First-principles data

| Crystal | Symmetry | Functional | Remark | Result | expt. |
|---|---|---|---|---|---|
| Fe₃Rh₂ | R3̄m | r2SCAN meta-GGA | - | maximum local magnetic moment 3.25 μB; μ_0M 2.01 T; abs((N_↑ − N_↓)/(N_↑ + N_↓)) at E_F 50 %; lowest energy among non-FM spin configurations, referenced to FM 129 meV per magnetic atom | Fe0.6Rh0.4 (alloy): saturation moment per atom 2.26 μB (0 K) |
| NaCoMnO₄ | Imma | DFT (PBE) | - | maximum local magnetic moment 2.46 μB; μ_0M 0.00 T; lowest energy among non-FM spin configurations, referenced to FM -7 meV per magnetic atom | - |
| KTi₂ICl₄ | C2/m | r2SCAN+U | - | maximum local magnetic moment 1.51 μB; μ_0M 0.00 T; lowest energy among non-FM spin configurations, referenced to FM -64 meV per magnetic atom | - |
| TiMnPt | P4/nmm | r2SCAN meta-GGA | the magnetic order is undecided | maximum local magnetic moment 3.93 μB; μ_0M 0.11 T; abs((N_↑ − N_↓)/(N_↑ + N_↓)) at E_F 12 %; lowest energy among non-FM spin configurations, referenced to FM -208 meV per magnetic atom | - |
| cubic CsFeO₂ | - | r2SCAN+U+rVV10 | - | maximum local magnetic moment 3.63 μB; μ_0M 0.00 T; lowest energy among non-FM spin configurations, referenced to FM -411 meV per magnetic atom | CsFeO2 (Pbca): ordered moment 3.9 μB (for Fe, neutron powder diffraction) |
| Zr₂Mn₄P₃ | P6̄2m | r2SCAN meta-GGA | - | maximum local magnetic moment 2.72 μB; μ_0M 0.00 T; abs((N_↑ − N_↓)/(N_↑ + N_↓)) at E_F 0.0 %; lowest energy among non-FM spin configurations, referenced to FM -41 meV per magnetic atom | - |
| BaSrCo₂O₅ | P4/mbm | PBE+U | - | maximum local magnetic moment 2.59 μB; μ_0M 0.00 T; lowest energy among non-FM spin configurations, referenced to FM -294 meV per magnetic atom | - |
| Cs₆Fe₂O₅ | C2/m | r2SCAN+rVV10 | - | maximum local magnetic moment 3.08 μB; μ_0M 0.00 T; lowest energy among non-FM spin configurations, referenced to FM -106 meV per magnetic atom | - |
| TlFeMoF₆ | I4̄m2 | r2SCAN+U | - | maximum local magnetic moment 3.47 μB; μ_0M 0.00 T | - |
| Mn₂WO₆ | P3̄1c | r2SCAN+rVV10 | - | maximum local magnetic moment 4.04 μB; μ_0M 0.25 T; lowest energy among non-FM spin configurations, referenced to FM -69 meV per magnetic atom | - |
| Cs2LiRuI6 | P-3m1 | r2SCAN+rVV10 | the magnetic order is undecided | maximum local magnetic moment 0.82 μB; μ_0M 0.03 T; lowest energy among non-FM spin configurations, referenced to FM 0.0 meV per magnetic atom | - |
| Li₂CuO₂ | Immm | DFT (PBE) | - | maximum local magnetic moment 0.55 μB; μ_0M 0.00 T; lowest energy among non-FM spin configurations, referenced to FM -16 meV per magnetic atom | ordered moment 0.92 μB (for Cu, very low temperature), saturation moment per atom 0.198 μB (single crystal, in a saturating field, 1.45 K, pulsed-field magnetization to 60 T) |
| Mn₂OsBe₃ | P6₃/mmc | r2SCAN meta-GGA | - | maximum local magnetic moment 3.53 μB; μ_0M 0.00 T; abs((N_↑ − N_↓)/(N_↑ + N_↓)) at E_F 0.0 %; lowest energy among non-FM spin configurations, referenced to FM -190 meV per magnetic atom | - |
| NaVO₂ | I4₁/a | r2SCAN+U | - | maximum local magnetic moment 1.52 μB; μ_0M 0.00 T; lowest energy among non-FM spin configurations, referenced to FM -12 meV per magnetic atom | NaVO2 (C2/m): ordered moment 0.98 μB (powder, for V) |
| Gd₂Cl₃ | C2/m | r2SCAN+rVV10 | - | maximum local magnetic moment 7.19 μB; μ_0M 0.00 T; lowest energy among non-FM spin configurations, referenced to FM -64 meV per magnetic atom | Gd2Cl3 (phase not stated): ordered moment 5.5 μB (single crystal, for Gd, Gd1 site (octahedra bases), not saturated at 14.5 K, neutron diffraction) |
| KCr₂OsO₆ | C222₁ | r2SCAN meta-GGA | the magnetic order is undecided | maximum local magnetic moment 2.37 μB; μ_0M 0.24 T; lowest energy among non-FM spin configurations, referenced to FM -76 meV per magnetic atom | - |